First-principles data

| Compound | Symmetry | System | Theory | Volume [Å³ per atom] | experimental value |
|---|---|---|---|---|---|
| GaPO4 | I-4 | - | PBEsol+U | 14.2 | GaPO4 (P3121): volume 12.60 Å³/atom (173 K, diffraction) |
| In5AlSb6 | R3 | - | PBEsol | 33.6 | - |
| rocksalt tin monotelluride | Fm-3m | uniaxial strain ε = +1% along [110] | PBEsol | 30.9 | unstrained SnTe (Fm-3m): volume 31.45 Å³/atom (diffraction) |
| MnAu2Ga | Fm-3m | uniaxial strain ε = -1.2% along [110] | HSE06 | 16.8 | - |
| Cd2HgSeTe2 | Imm2 | - | PET-OMAD-S (machine-learned potential) | 32.3 | - |
| KInO2 | P6_3/mmc | - | PBEsol | 14.4 | - |
| LaPtAs | P-6m2 | - | rSCAN | 22.6 | - |
| inverse spinel Mg2SnO4 | Imma | - | PET-OMat-S (machine-learned potential) | 12.0 | - |
| GaSeI | C2/m | - | LDA | 29.7 | - |
| K2ZrF6 | P-31m | - | SevenNet-l3i5 (machine-learned potential) | 19.1 | K2ZrF6 (Cmcm): volume 14.46 Å³/atom (diffraction) |
| W2SnSe4STe | Cm | - | r2SCAN+rVV10 | 23.7 | - |
| Mg2Hf5Zr3Zn2 | Imm2 | - | LDA | 19.8 | - |
| Cd2SeTe | R3m | - | mBEEF | 32.3 | - |
| Li2Ba2PAs | P-6m2 | - | LDA | 24.9 | - |
| In2Al4N3As3 | P3m1 | - | r2SCAN | 17.8 | - |
| NiPt5Cu4Ga2 | C2/m | - | HSE06 | 13.5 | - |
| D03 triiron aluminide | - | - | EAM (force field) | 12.5 | - |
| Hf3Se2 | I4/mmm | +1% uniaxial strain along [110] | r2SCAN+D3(BJ) | 21.1 | - |
| Cs2Li2ThO4 | C2/m | - | HSE06 | 17.6 | - |
| ScTi3Sb2P2 | P3m1 | - | PET-OMat-S (machine-learned potential) | 18.9 | - |
| MgGdSc2Pt2 | C2/m | - | PBEsol | 20.0 | - |
| Fe3GaSn2 | P6/mmm | - | MACE-MPA-0 (machine-learned potential) | 17.0 | - |
| Pd4Se7S | P3m1 | - | r2SCAN+D3(BJ) | 19.5 | - |
| Mg2CaBN3 | P6_3/mmc | -1% biaxial strain parallel to (0001) | PBEsol | 14.0 | - |
| CsKNaSb | P-3m1 | - | HSE06 | 42.2 | - |
| Cs2Mg2PSb | P4mm | - | vdW-DF-C09 | 31.4 | - |
| NaLuSb2O6 | R3 | - | r2SCAN+D3(BJ)-ATM | 14.2 | - |
| AlB2-type zirconium boride | P6/mmm | uniaxial strain ε = -0.8% along [1-100] | r2SCAN | 10.2 | unstrained ZrB2 (P6/mmm): volume 10.18 Å³/atom (diffraction) |
| LuAs2P | Pm | - | PET-OMat-S (machine-learned potential) | 20.3 | - |
| delafossite LaCuO2 | R-3m | - | PBEsol+U | 17.6 | volume 18.10 Å³/atom (diffraction) |
| wurtzite cadmium(II) selenide | - | -2% biaxial strain parallel to (10-10) | PBEsol | 27.6 | unstrained CdSe (P63mc): volume 28.05 Å³/atom (diffraction) |
| SrLi3 | Pm-3m | - | PBEsol | 30.7 | - |